Computed values

Zr6CrSb2 [P-62m], -1% uniaxial strain along [1-100]
functional: DFT-r2SCAN
lattice constant a: 7.742 Å
lattice constant c: 3.699 Å
density: 7.230 g/cm³
mean distance to the nearest neighbour: 2.832 Å
shortest distance from Cr to its first shell of neighbours: 2.596 Å
longest distance from Cr to its first shell of neighbours: 2.641 Å

MgZrPt4Ga2 [Amm2], +2% isotropic strain within the (001) plane
functional: DFT-PBEsol
density of states within about 0.2 eV of the Fermi level: 0.362 states/eV per atom
energy relative to the unstrained cell: 7.963 meV/atom
mean in-plane stress, positive in tension: 3.938 GPa

MgCN2 (magnesium carbodiimide) [R-3m], [0001] axis strained uniaxially by -2%
functional: DFT-PBEsol
hole mass (harmonic mean over directions): 1.164 m_e
energy relative to the unstrained cell: 4.638 meV/atom
uniaxial stress, positive in tension: -6.752 GPa

ordered WAl0.5In0.5S4 [Cm]
functional: PET-OMAD-S (machine-learned potential)
bulk modulus: 55 GPa

Te2SeSO8 [Cm], -2.4% uniaxial strain along [100]
functional: DFT-HSE06
volume: 15 Å³/atom

Re3S4Se2 [P3m1]
functional: RPA@r2SCAN
energy of formation: -0.3 eV/atom

HfCoNiSi3 [R3m]
functional: WC
density of states within about 0.2 eV of the Fermi level: 0.349 states/eV per atom

CaAl2S4 (calcium thioaluminate) [I422], [100] axis strained uniaxially by -1.6%
functional: DFT-HSE06
calculated smallest direct gap: 4.760 eV
measured: unstrained CaAl2S4 (Fddd): band gap 4.63 eV (single crystal, 300 K, optical energy gap)

Sr2YCo3O8 [I4/mcm]
functional: DFT-r2SCAN
net moment: 0.0 μB/atom

ZnInPTe [R3m], lattice parameters set to ZnInPSe values
functional: N12
elastic constant C33: 141.6 GPa
elastic constant C44: 22.95 GPa
Poisson's ratio (Hill average): 0.361
longitudinal speed of sound in a polycrystal: 4.686 km/s
transverse speed of sound in a polycrystal: 2.187 km/s
elastic Debye temperature: 254.4 K

Ge2S3H2 [R-3], +1.5% isotropic strain within the (0001) plane
functional: SevenNet-l3i5+D3(BJ) (machine-learned potential)
remark: doubtful: it relaxed to a cell whose proportions differ from the given one's by over 8%
energy relative to the unstrained cell: 0.497 meV/atom
mean in-plane stress, positive in tension: 0.247 GPa

Pt7Si [Fm-3m]
functional: SCAN
volume: 14 Å³/atom

MgCdSc3Ag [I4/mmm], (110)-plane biaxial strain: +2%, cell clamped out of plane
functional: TM
density of states within about 0.4 eV of the Fermi level: 1.004 states/eV per atom

ordered ZrS0.2Se1.8 [P3m1]
functional: rVV10
lowest optical phonon at the zone centre (negative if imaginary): 14.50 cm⁻¹

D019 trititanium aluminide, applied [1-100]–[0001] shear of +3.6%
functional: DFT-PBEsol
energy relative to the unstrained cell: 4.107 meV/atom
shear stress: 2.273 GPa

WCo2Pt [P4/mmm]
functional: DFT-PBEsol
remark: doubtful: the average over energy may be far from the value at the Fermi level itself, and can even change the other way
density of states within about 0.2 eV of the Fermi level: 0.860 states/eV per atom